When RbIn2TlSe4 (P-6m2) (-1% biaxial strain in the (10-10) plane) is calculated with GGA-PBEsol, the average volume per atom is 26.8 Å^3/atom. We ran LDA on tetragonal CuAu (I4₁/amd) and found that its average volume per atom is 14.0 Å^3/atom. Measurements on CuAu (P4/mmm) find a volume of 14.39 Å³/atom (diffraction). We ran HISS+SOC on tetragonal CuAgPt (I4mm) (remark: doubtful) and found that its average band velocity magnitude at E_F is 11.17 10⁵ m/s. When trigonal BiPtLaO₆ (P312) is calculated with r²SCAN (remark: without LO-TO splitting), the highest optical phonon frequency at Γ is 649 cm-1. We ran HSE on InGaBAlSb4 (Pm) and found that its heat of formation is 0.05 eV/atom. When rhombohedral AlInY₂S₆ (R3) is calculated with DD-r2SCANH, the computed smallest direct gap is 3.262 eV. When cubic AuSc₅S₈ (F4̄3m) is calculated with GGA-PBEsol, the heat of formation is -1.70 eV/atom. When tetragonal TiScO (P4/nmm) is calculated with vdW-DF3-opt2, the density of states within about 0.2 eV of the Fermi energy is 0.749 states/eV per atom. When SnNb2O6 (C2/c) (-1.5% biaxial strain in the (001) plane) is calculated with r2SCAN+D3(BJ)-ATM, the average high-frequency dielectric constant is 6.298 and the static refractive index n(0) averaged over directions is 2.510. When tetragonal Al₃P₂As (I4̄m2) (biaxially strained by +3% in the (001) plane) is calculated with r²SCAN, the a is 4.035 angstrom, the lattice parameter c is 16.11 angstrom, the mass per unit volume is 2.758 g/cm^3, the mean distance to the closest neighbouring atom is 2.414 angstrom, the shortest As–neighbor distance in the first coordination shell is 2.460 angstrom and the maximum distance from As to its first-shell neighbors is 2.460 angstrom. We ran LDA on rhombohedral scandium chloride (R3̄) and found that its computed electronic band gap is 3.52 eV. When EuC2 (I4/mmm) is calculated with mBEEF, the average volume per atom is 17.3 Å^3/atom. In experiments on EuC2 (C2/c), the volume is 18.70 Å³/atom (298 K, diffraction). When tetragonal Zr₂LaSrO₆ (I4̄2m) is calculated with r²SCAN, the average volume per atom is 14.0 Å^3/atom. When tetragonal Zr₅GeTa₂C₂ (I4/mmm) is calculated with GGA-PBEsol, the transverse wave speed c_T in a polycrystalline solid is 2.574 km/s and the Θ_D (elastic) is 331.1 K. We ran LDA on TiMoReS6 (Cm) (at 3 GPa) and found that its density of states within about 0.2 eV of the Fermi energy is 0.200 states/eV per atom. When cubic AlAuYLi (F4̄3m) is calculated with MS-B86bl, the average volume per atom is 18.6 Å^3/atom.